First-principles data

When AgO<sub>2</sub>Pd (space group P2/m, monoclinic) is calculated with r2SCAN, the mean interatomic distance between palladium and its 4 nearest neighbouring atoms is 2.013 Å.

When BaAs2 (space group P21/m) is calculated with PBEsol, the electronic density of states near the Fermi level (within about 0.2 eV) is 0.169 states/eV per atom, the modulus of rigidity (Hill average) is 18.17 GPa, the Young's modulus (Voigt–Reuss–Hill average) is 47.26 GPa, the polycrystalline Poisson's ratio ν (Hill average) is 0.300, the longitudinal sound velocity v<sub>l</sub> (polycrystalline) is 3.328 km/s and the polycrystalline transverse sound velocity is 1.779 km/s.

We ran HSEsol on Al<sub>3</sub>GaN<sub>4</sub> (space group Amm2, orthorhombic) (-1% (001) biaxial strain) and found that its computed lowest direct band-gap energy E<sub>dir</sub> is 4.441 eV. In the lab, Al0.75Ga0.25N (alloy, wurtzite, P63mc) shows a band gap of 5.25 eV (film, 300 K, deep-UV photoluminescence).

We ran r2SCAN on C<sub>4</sub>HfNbSi<sub>2</sub> (space group P3m1, trigonal) (-1.5% (0001) biaxial strain) and found that its strain perpendicular to the (0001) plane is 0.908 %.

We ran vdW-DF3-opt1 on Ti2HfRh3 (space group P4/mmm) and found that its volume is 15.3 Å^3/atom.

When Mn<sub>2</sub>TaTi<sub>4</sub>V<sub>3</sub> (space group Amm2, orthorhombic) (+2% strain applied along the [100] axis) is calculated with PET-OMAD-S (machine-learned potential) (remark: without LO-TO splitting), the highest-frequency Γ mode without LO–TO splitting is 297 cm-1.

We ran PBEsol on Cs2SrMgBi2 (space group P-4m2) and found that its θ<sub>D</sub> from the mean sound velocity is 122.2 K.

We ran r2SCAN on NaH<sub>3</sub>N<sub>3</sub>C<sub>3</sub>O<sub>3</sub>Cl (space group R3m, rhombohedral) (-2.25% (0001) biaxial strain) and found that its static dielectric constant ε<sub>0</sub> is 4.0.

We ran PBEsol on AsCo<sub>2</sub>SiY (space group I4mm, tetragonal) and found that its volume is 14.6 Å^3/atom.

We ran r2SCAN on FeIr<sub>2</sub> (space group P-3m1, trigonal) and found that its electronic density of states near the Fermi level (within about 0.4 eV) is 0.909 states/eV per atom, its spin polarization near E<sub>F</sub> is -6.26 % and its maximum local spin moment is 3.042 Bohr magnetons.

When KNbO<sub>3</sub> (potassium metaniobate) (space group Amm2, orthorhombic) (-2.4% (001) biaxial strain) is calculated with LDA, the mean electronic dielectric constant ε<sub>∞</sub> is 5.290 and the static refractive index n(0) averaged over directions is 2.300. In the lab, unstrained KNbO3 (Amm2) shows an electronic permittivity of 4.69 and a refractive index of 2.3.

We ran HSE06 on NbO<sub>7</sub>Sc<sub>2</sub>V (space group Cm, monoclinic) and found that its harmonic mean of the directional hole effective masses is 3.039 m_0, its modulus of rigidity (Hill average) is 49.44 GPa, its Young's modulus (Voigt–Reuss–Hill average) is 132.2 GPa, its highest Gamma-point phonon wavenumber of the calculated cell is 943.0 cm-1, its maximum local spin moment is 1.544 Bohr magnetons and its polycrystalline Poisson's ratio ν (Hill average) is 0.338.

We ran HSE06 on CLa<sub>2</sub>RhZn (space group P4/mmm, tetragonal) and found that its electronic density of states near the Fermi level (within about 0.2 eV) is 0.527 states/eV per atom, its modulus of rigidity (Hill average) is 40.94 GPa, its Young's modulus (Voigt–Reuss–Hill average) is 106.7 GPa, its C<sub>11</sub> is 155.2 GPa, its C<sub>12</sub> is 36.26 GPa and its C<sub>13</sub> is 40.95 GPa.

When In2Al3N5 (space group R3m) is calculated with PBEsol, the volume is 12.4 Å^3/atom.

When K2MgH3F (space group Immm) (at 6 GPa) is calculated with r2SCAN+D4 (remark: without LO-TO splitting), the highest-frequency Γ mode without LO–TO splitting is 1555 cm-1.

We ran HISS on Ni<sub>2</sub>Sc<sub>3</sub>Zn (space group P4/mmm, tetragonal) and found that its computed energy gap is 0.00 eV.